Calculated properties

crystal	space group	case	theory	remark	result	experiment
tantalum borate	#141	temperature: 300	Boltzmann equation in r2SCAN	-	κl,avg (300 K, phonon BTE, r2SCAN) 46.20 W/(m K); lowest directional κL at room temperature (r2SCAN) 43.2 W/(m K); max/min LTC anisotropy at room temperature (DFT-r2SCAN + BTE) 1.21; mean fractional phonon linewidth at room temperature from r²SCAN Boltzmann transport calculations 0.65 %; Wigner coherence term as a fraction of the total lattice thermal conductivity at room temperature (r2SCAN, Boltzmann transport) 0.98 %	-
ScAsTe3	#12	temperature: 300	Boltzmann equation in r2SCAN+rVV10	-	κl,avg (300 K, phonon BTE, r2SCAN) 1.85 W/(m K); r2SCAN BTE phonon thermal conductivity κph in the direction of poorest heat conduction at room temperature 0.78 W/(m K); max/min LTC anisotropy at room temperature (DFT-r2SCAN + BTE) 4.76; mean fractional phonon linewidth at room temperature from r²SCAN Boltzmann transport calculations 1.72 %; Wigner coherence term as a fraction of the total lattice thermal conductivity at room temperature (r2SCAN, Boltzmann transport) 3.71 %	-
CsLa2Ag3Te5	#63	temperature: 300	Boltzmann equation in r2SCAN+rVV10	-	κl,avg (300 K, phonon BTE, r2SCAN) 0.77 W/(m K); r2SCAN BTE phonon thermal conductivity κph in the direction of poorest heat conduction at room temperature 0.58 W/(m K); max/min LTC anisotropy at room temperature (DFT-r2SCAN + BTE) 1.82; mean phonon Γ/ω (r2SCAN+vdW, 300 K) 5.1 %; off-diagonal share of the phonon thermal conductivity at room temperature (r2SCAN including dispersion interactions) 21 %	-
MgSc2O4	Fd-3m	temperature: 300	Boltzmann equation in r2SCAN	-	κl,avg (300 K, phonon BTE, r2SCAN) 23.06 W/(m K); lowest directional κL at room temperature (r2SCAN) 23.1 W/(m K); max/min LTC anisotropy at room temperature (DFT-r2SCAN + BTE) 1.00; mean fractional phonon linewidth at room temperature from r²SCAN Boltzmann transport calculations 1.13 %; Wigner coherence term as a fraction of the total lattice thermal conductivity at room temperature (r2SCAN, Boltzmann transport) 3.08 %	-
B2SeS	P-3m1	temperature: 300	Boltzmann equation in r2SCAN+D4	-	κl,avg (300 K, phonon BTE, r2SCAN) 86.11 W/(m K); mean phonon Γ/ω (r2SCAN+vdW, 300 K) 0.2 %; Wigner coherence term as a fraction of the total lattice thermal conductivity at room temperature (r2SCAN, Boltzmann transport) 0.00 %	-
tetragonal thallium indium ditelluride	-	temperature: 300	Boltzmann equation in r2SCAN+rVV10	-	κl,avg (300 K, phonon BTE, r2SCAN) 0.54 W/(m K); r2SCAN BTE phonon thermal conductivity κph in the direction of poorest heat conduction at room temperature 0.31 W/(m K); max/min LTC anisotropy at room temperature (DFT-r2SCAN + BTE) 3.21; mean fractional phonon linewidth at room temperature from r²SCAN Boltzmann transport calculations 6.03 %; Wigner coherence term as a fraction of the total lattice thermal conductivity at room temperature (r2SCAN, Boltzmann transport) 11.36 %	thermal conductivity = 0.5 W/(m K) (295 K)
Cu10Mn3S8	#9	temperature: 300	Boltzmann equation in r2SCAN	without scattering by spins	κl,avg (300 K, phonon BTE, r2SCAN) 1.00 W/(m K)	-
ZrSn2O6	#65	temperature: 300	Boltzmann equation in r2SCAN	-	κl,avg (300 K, phonon BTE, r2SCAN) 24.37 W/(m K); r2SCAN BTE phonon thermal conductivity κph in the direction of poorest heat conduction at room temperature 19.80 W/(m K); max/min LTC anisotropy at room temperature (DFT-r2SCAN + BTE) 1.65; mean fractional phonon linewidth at room temperature from r²SCAN Boltzmann transport calculations 1.10 %; Wigner coherence term as a fraction of the total lattice thermal conductivity at room temperature (r2SCAN, Boltzmann transport) 3.00 %	-
Cu3TaTe3Se	R3m	temperature: 300	Boltzmann equation in r2SCAN	-	κl,avg (300 K, phonon BTE, r2SCAN) 4.21 W/(m K); r2SCAN BTE phonon thermal conductivity κph in the direction of poorest heat conduction at room temperature 4.20 W/(m K); max/min LTC anisotropy at room temperature (DFT-r2SCAN + BTE) 1.01; mean fractional phonon linewidth at room temperature from r²SCAN Boltzmann transport calculations 1.49 %; Wigner coherence term as a fraction of the total lattice thermal conductivity at room temperature (r2SCAN, Boltzmann transport) 1.16 %	-
Ge5Si7As2	#156	temperature: 300	Boltzmann equation in r2SCAN+D4	-	κl,avg (300 K, phonon BTE, r2SCAN) 45.94 W/(m K); smallest principal value of the lattice thermal conductivity tensor at room temperature from r²SCAN with van der Waals interactions 3.75 W/(m K); max/min LTC anisotropy at room temperature (DFT-r2SCAN + BTE) 17.86; mean phonon Γ/ω (r2SCAN+vdW, 300 K) 0.3 %; Wigner coherence term as a fraction of the total lattice thermal conductivity at room temperature (r2SCAN, Boltzmann transport) 0.16 %	-
GaAsO4	Cmmm	temperature: 300, grain: 20	Boltzmann equation in r2SCAN	-	κl,avg (300 K, phonon BTE, r2SCAN) 30.20 W/(m K); r2SCAN BTE phonon thermal conductivity κph in the direction of poorest heat conduction at room temperature 13.20 W/(m K); max/min LTC anisotropy at room temperature (DFT-r2SCAN + BTE) 3.11; mean fractional phonon linewidth at room temperature from r²SCAN Boltzmann transport calculations 1.16 %; Wigner coherence term as a fraction of the total lattice thermal conductivity at room temperature (r2SCAN, Boltzmann transport) 0.92 %; r2SCAN orientationally averaged lattice thermal conductivity κ_lat for 20 nm grains at room temperature 10.4 W/(m K)	-
Cu3TiTa3O11	#5	temperature: 300	Boltzmann equation in r2SCAN	-	κl,avg (300 K, phonon BTE, r2SCAN) 1.79 W/(m K); mean fractional phonon linewidth at room temperature from r²SCAN Boltzmann transport calculations 3.84 %; Wigner coherence term as a fraction of the total lattice thermal conductivity at room temperature (r2SCAN, Boltzmann transport) 43.21 %	-
K2ZnSnTe4	#121	temperature: 300	Boltzmann equation in r2SCAN+rVV10	-	κl,avg (300 K, phonon BTE, r2SCAN) 1.54 W/(m K); r2SCAN BTE phonon thermal conductivity κph in the direction of poorest heat conduction at room temperature 1.03 W/(m K); max/min LTC anisotropy at room temperature (DFT-r2SCAN + BTE) 2.51; mean phonon Γ/ω (r2SCAN+vdW, 300 K) 2.3 %; off-diagonal share of the phonon thermal conductivity at room temperature (r2SCAN including dispersion interactions) 4.00 %	-
gallium monoxide	#41	temperature: 300	Boltzmann equation in r2SCAN	-	κl,avg (300 K, phonon BTE, r2SCAN) 23.77 W/(m K); lowest directional κL at room temperature (r2SCAN) 20.9 W/(m K); max/min LTC anisotropy at room temperature (DFT-r2SCAN + BTE) 1.24; mean fractional phonon linewidth at room temperature from r²SCAN Boltzmann transport calculations 0.67 %; Wigner coherence term as a fraction of the total lattice thermal conductivity at room temperature (r2SCAN, Boltzmann transport) 0.54 %	-
CuV3O8	P-1	temperature: 300	Boltzmann equation in r2SCAN	-	κl,avg (300 K, phonon BTE, r2SCAN) 3.42 W/(m K); r2SCAN BTE phonon thermal conductivity κph in the direction of poorest heat conduction at room temperature 2.24 W/(m K); max/min LTC anisotropy at room temperature (DFT-r2SCAN + BTE) 2.54; mean fractional phonon linewidth at room temperature from r²SCAN Boltzmann transport calculations 2.51 %; Wigner coherence term as a fraction of the total lattice thermal conductivity at room temperature (r2SCAN, Boltzmann transport) 13.58 %	-
Y2Sc2Te3Se2S2	P-1	temperature: 300	Boltzmann equation in r2SCAN	-	κl,avg (300 K, phonon BTE, r2SCAN) 1.99 W/(m K); r2SCAN BTE phonon thermal conductivity κph in the direction of poorest heat conduction at room temperature 1.10 W/(m K); max/min LTC anisotropy at room temperature (DFT-r2SCAN + BTE) 2.35; Wigner coherence term as a fraction of the total lattice thermal conductivity at room temperature (r2SCAN, Boltzmann transport) 7.57 %	-
BeB2O4	#122	temperature: 300	Boltzmann equation in r2SCAN	-	κl,avg (300 K, phonon BTE, r2SCAN) 143.73 W/(m K); r2SCAN BTE phonon thermal conductivity κph in the direction of poorest heat conduction at room temperature 142.54 W/(m K); max/min LTC anisotropy at room temperature (DFT-r2SCAN + BTE) 1.01; mean fractional phonon linewidth at room temperature from r²SCAN Boltzmann transport calculations 0.18 %; Wigner coherence term as a fraction of the total lattice thermal conductivity at room temperature (r2SCAN, Boltzmann transport) 0.63 %	-
WMoTeSe3	#31	temperature: 300	Boltzmann equation in r2SCAN+rVV10	-	κl,avg (300 K, phonon BTE, r2SCAN) 23.01 W/(m K); r2SCAN BTE phonon thermal conductivity κph in the direction of poorest heat conduction at room temperature 2.33 W/(m K); max/min LTC anisotropy at room temperature (DFT-r2SCAN + BTE) 15.85; mean fractional phonon linewidth at room temperature from r²SCAN Boltzmann transport calculations 0.29 %; Wigner coherence term as a fraction of the total lattice thermal conductivity at room temperature (r2SCAN, Boltzmann transport) 0.12 %	-
CdAsP	#24	temperature: 300	Boltzmann equation in r2SCAN	-	κl,avg (300 K, phonon BTE, r2SCAN) 4.21 W/(m K); r2SCAN BTE phonon thermal conductivity κph in the direction of poorest heat conduction at room temperature 3.15 W/(m K); max/min LTC anisotropy at room temperature (DFT-r2SCAN + BTE) 1.76; mean fractional phonon linewidth at room temperature from r²SCAN Boltzmann transport calculations 1.60 %; Wigner coherence term as a fraction of the total lattice thermal conductivity at room temperature (r2SCAN, Boltzmann transport) 2.00 %	-
ZnGa2GeN4	Pmn21	temperature: 300, grain: 20	Boltzmann equation in r2SCAN	-	κl,avg (300 K, phonon BTE, r2SCAN) 90.22 W/(m K); r2SCAN BTE phonon thermal conductivity κph in the direction of poorest heat conduction at room temperature 88.19 W/(m K); max/min LTC anisotropy at room temperature (DFT-r2SCAN + BTE) 1.06; mean fractional phonon linewidth at room temperature from r²SCAN Boltzmann transport calculations 0.45 %; Wigner coherence term as a fraction of the total lattice thermal conductivity at room temperature (r2SCAN, Boltzmann transport) 0.25 %; r2SCAN orientationally averaged lattice thermal conductivity κ_lat for 20 nm grains at room temperature 9.6 W/(m K)	-
BaIn4Se7	#7	temperature: 300	Boltzmann equation in r2SCAN	-	κl,avg (300 K, phonon BTE, r2SCAN) 0.35 W/(m K); r2SCAN BTE phonon thermal conductivity κph in the direction of poorest heat conduction at room temperature 0.32 W/(m K); max/min LTC anisotropy at room temperature (DFT-r2SCAN + BTE) 1.28; mean relative phonon linewidth at room temperature (r2SCAN) 3.5 %; proportion of the phonon thermal conductivity due to interband tunnelling at room temperature in r2SCAN 36 %	-
KIn2PTe2	#115	temperature: 300	Boltzmann equation in r2SCAN+rVV10	-	κl,avg (300 K, phonon BTE, r2SCAN) 2.16 W/(m K); smallest principal value of the lattice thermal conductivity tensor at room temperature from r²SCAN with van der Waals interactions 1.08 W/(m K); κ_lat anisotropy (most conductive over least conductive direction) at room temperature in r2SCAN with a dispersion correction 2.5; mean phonon Γ/ω (r2SCAN+vdW, 300 K) 1.9 %; Wigner coherence term as a fraction of the total lattice thermal conductivity at room temperature (r2SCAN, Boltzmann transport) 3.70 %	-
SnSb2Te4	#166	temperature: 300	Boltzmann equation in r2SCAN+rVV10	-	κl,avg (300 K, phonon BTE, r2SCAN) 1.19 W/(m K); mean fractional phonon linewidth at room temperature from r²SCAN Boltzmann transport calculations 3.81 %; Wigner coherence term as a fraction of the total lattice thermal conductivity at room temperature (r2SCAN, Boltzmann transport) 19.62 %	thermal conductivity = 0.56 W/(m K) (320 K, less the electrons' part)
SbAsTe3	#12	temperature: 300	Boltzmann equation in r2SCAN+rVV10	-	κl,avg (300 K, phonon BTE, r2SCAN) 1.16 W/(m K); r2SCAN BTE phonon thermal conductivity κph in the direction of poorest heat conduction at room temperature 0.63 W/(m K); max/min LTC anisotropy at room temperature (DFT-r2SCAN + BTE) 2.87; mean fractional phonon linewidth at room temperature from r²SCAN Boltzmann transport calculations 3.54 %; Wigner coherence term as a fraction of the total lattice thermal conductivity at room temperature (r2SCAN, Boltzmann transport) 12.08 %	-
4H-silicon carbide	-	temperature: 300	Boltzmann equation in r2SCAN	-	κl,avg (300 K, phonon BTE, r2SCAN) 395.11 W/(m K); lowest directional κL at room temperature (r2SCAN) 334.2 W/(m K); max/min LTC anisotropy at room temperature (DFT-r2SCAN + BTE) 1.27; mean fractional phonon linewidth at room temperature from r²SCAN Boltzmann transport calculations 0.13 %; Wigner coherence term as a fraction of the total lattice thermal conductivity at room temperature (r2SCAN, Boltzmann transport) 0.08 %	thermal conductivity = 4.9 W/(cm K) (4H, very high purity, lightly n-type)
Cs2Cd3Te4	Ibam	temperature: 300	Boltzmann equation in r2SCAN+rVV10	-	κl,avg (300 K, phonon BTE, r2SCAN) 0.53 W/(m K); r2SCAN BTE phonon thermal conductivity κph in the direction of poorest heat conduction at room temperature 0.45 W/(m K); max/min LTC anisotropy at room temperature (DFT-r2SCAN + BTE) 1.34; mean phonon Γ/ω (r2SCAN+vdW, 300 K) 3.7 %; off-diagonal share of the phonon thermal conductivity at room temperature (r2SCAN including dispersion interactions) 19 %	-
K2TlAsTe3	#198	temperature: 300	Boltzmann equation in r2SCAN+rVV10	-	κl,avg (300 K, phonon BTE, r2SCAN) 0.31 W/(m K); r2SCAN BTE phonon thermal conductivity κph in the direction of poorest heat conduction at room temperature 0.31 W/(m K); max/min LTC anisotropy at room temperature (DFT-r2SCAN + BTE) 1.00; mean phonon Γ/ω (r2SCAN+vdW, 300 K) 4.7 %; off-diagonal share of the phonon thermal conductivity at room temperature (r2SCAN including dispersion interactions) 33 %	-
PbBiTe4	#166	temperature: 300	Boltzmann equation in r2SCAN+rVV10	-	κl,avg (300 K, phonon BTE, r2SCAN) 1.06 W/(m K); mean fractional phonon linewidth at room temperature from r²SCAN Boltzmann transport calculations 3.69 %; Wigner coherence term as a fraction of the total lattice thermal conductivity at room temperature (r2SCAN, Boltzmann transport) 17.00 %	-
Rb2BaGeTe4	#19	temperature: 300	Boltzmann equation in r2SCAN+rVV10	-	κl,avg (300 K, phonon BTE, r2SCAN) 0.28 W/(m K); r2SCAN BTE phonon thermal conductivity κph in the direction of poorest heat conduction at room temperature 0.26 W/(m K); max/min LTC anisotropy at room temperature (DFT-r2SCAN + BTE) 1.16; mean phonon Γ/ω (r2SCAN+vdW, 300 K) 5.8 %; off-diagonal share of the phonon thermal conductivity at room temperature (r2SCAN including dispersion interactions) 55 %	-
PdGeO4	#10	temperature: 300	Boltzmann equation in r2SCAN	-	κl,avg (300 K, phonon BTE, r2SCAN) 34.15 W/(m K); r2SCAN BTE phonon thermal conductivity κph in the direction of poorest heat conduction at room temperature 25.72 W/(m K); max/min LTC anisotropy at room temperature (DFT-r2SCAN + BTE) 1.82; mean fractional phonon linewidth at room temperature from r²SCAN Boltzmann transport calculations 0.90 %; Wigner coherence term as a fraction of the total lattice thermal conductivity at room temperature (r2SCAN, Boltzmann transport) 0.61 %	-
BaCdZnSb2	Pnma	temperature: 300	Boltzmann equation in r2SCAN+rVV10	-	κl,avg (300 K, phonon BTE, r2SCAN) 0.85 W/(m K); r2SCAN BTE phonon thermal conductivity κph in the direction of poorest heat conduction at room temperature 0.49 W/(m K); max/min LTC anisotropy at room temperature (DFT-r2SCAN + BTE) 2.71; mean fractional phonon linewidth at room temperature from r²SCAN Boltzmann transport calculations 3.21 %; Wigner coherence term as a fraction of the total lattice thermal conductivity at room temperature (r2SCAN, Boltzmann transport) 16.20 %	-
Na2Cd3SnO6	#70	temperature: 300	Boltzmann equation in r2SCAN	-	κl,avg (300 K, phonon BTE, r2SCAN) 2.72 W/(m K); r2SCAN BTE phonon thermal conductivity κph in the direction of poorest heat conduction at room temperature 2.20 W/(m K); max/min LTC anisotropy at room temperature (DFT-r2SCAN + BTE) 1.52; mean relative phonon linewidth at room temperature (r2SCAN) 3.3 %; proportion of the phonon thermal conductivity due to interband tunnelling at room temperature in r2SCAN 18 %	-